Calculations on ZnMgCl<sub>4</sub> [#115] (+1% uniaxial strain along [110]) with r2SCAN+D3(BJ) yield a calculated smallest direct gap of 4.816 eV. With DFT-PBE, we obtain for GePb<sub>2</sub>O<sub>6</sub> [#21] (remark: doubtful) a calculated smallest direct gap of 0.764 eV. With B3LYP, we obtain for Zr<sub>2</sub>HfPb<sub>3</sub>Se<sub>9</sub> [#156] a calculated smallest direct gap of 1.459 eV. Calculations on WSTe [#160] with r2SCAN+D3(BJ) yield a calculated smallest direct gap of 1.631 eV. With PBE+D3(BJ), we obtain for In<sub>6</sub>Te<sub>2</sub>Se<sub>3</sub>S [#8] a calculated smallest direct gap of 0.347 eV. Calculations on ZnTeO<sub>4</sub> [#216] with DFT-PBEsol (remark: doubtful) yield a calculated smallest direct gap of 1.708 eV. With HSE06@PBE, we obtain for anatase-type zirconium oxide a calculated smallest direct gap of 6.122 eV. As measured, ZrO2 (monoclinic, P21/c) has a smallest direct gap of 5.3 eV (electron energy loss spectroscopy). With PBE0@PBE, we obtain for HfSiC<sub>2</sub> [#156] a calculated smallest direct gap of 2.284 eV. Calculations on Al<sub>2</sub>CdGeO<sub>6</sub> [#146] (+1.5% shear strain between [1-100] and [11-20]) with PBE+D3(BJ) yield a calculated smallest direct gap of 2.584 eV. Calculations on ScAuO<sub>2</sub> [#194] with DFT-HSE06 (remark: doubtful: the step to a band edge, which was taken from another method's bands, may not hold here) yield a calculated smallest direct gap of 3.182 eV. With DFT (LDA), we obtain for CsPbFBr2 [P4/mmm] (-2.25% uniaxial strain along [110]) a calculated smallest direct gap of 1.341 eV. Calculations on In<sub>2</sub>SSe<sub>2</sub> [#156] (at 6 GPa) with r2SCAN+D4 (remark: doubtful: the gap is so narrow that the bands may be crossed or inverted) yield a calculated smallest direct gap of 0.906 eV. With GW (G0W0@PBE), we obtain for SnSiC<sub>2</sub> [#186] a calculated smallest direct gap of 2.851 eV. With r2SCAN+D3(BJ), we obtain for Ge<sub>2</sub>CO<sub>6</sub> [#21] (on the lattice of Si2CO6) a calculated smallest direct gap of 4.830 eV. Calculations on AlInN<sub>2</sub> [#156] (+1% uniaxial strain along [0001]) with DFT-PBE yield a calculated smallest direct gap of 0.792 eV. Experiment gives Al0.5In0.5N (alloy, wurtzite, P63mc) an optical gap of 2.56 eV (film, sputtered on sapphire, degenerate n-type 10^20-10^21 cm-3, Burstein-Moss shifted). Calculations on SnSSe [#164] (+1.5% biaxial strain in the (0001) plane) with GW (G0W0@PBE) yield a calculated smallest direct gap of 1.450 eV. With GW (G0W0@PBE), we obtain for wurtzite lithium bromide [#186] (-4.5% uniaxial strain along [1-100]) a calculated smallest direct gap of 7.322 eV. As measured, unstrained LiBr (rock salt, Fm-3m) has a band gap of 7.6 eV (mostly low-temperature values). With DFT-HSE06, we obtain for a freestanding sheet of Bi<sub>2</sub>SbAsSe<sub>3</sub>Te<sub>3</sub> a calculated smallest direct gap of 1.345 eV. Calculations on hafnium zirconate [#14] (+1.12% shear strain between [001] and [010]) with HSE06@PBE yield a calculated smallest direct gap of 5.755 eV. Calculations on BiF3 [Fm-3m] with revPBE+D3 yield a calculated smallest direct gap of 3.955 eV. With HSE06@PBE, we obtain for a freestanding sheet of HfSeO (+1% biaxial strain in its plane) a calculated smallest direct gap of 2.778 eV. Calculations on Al<sub>3</sub>Ga<sub>2</sub>P<sub>3</sub>As<sub>2</sub> [#8] (-3% biaxial strain in the (100) plane) with PBE0@PBE yield a calculated smallest direct gap of 3.009 eV. With GLLB-SC, we obtain for Zn<sub>2</sub>STe [#156] a calculated smallest direct gap of 0.843 eV. With MS2, we obtain for Ga<sub>3</sub>In<sub>4</sub>As<sub>3</sub>Sb<sub>4</sub> [#8] (at 1.5 GPa) (remark: doubtful: the gap is so narrow that the bands may be crossed or inverted) a calculated smallest direct gap of 0.026 eV.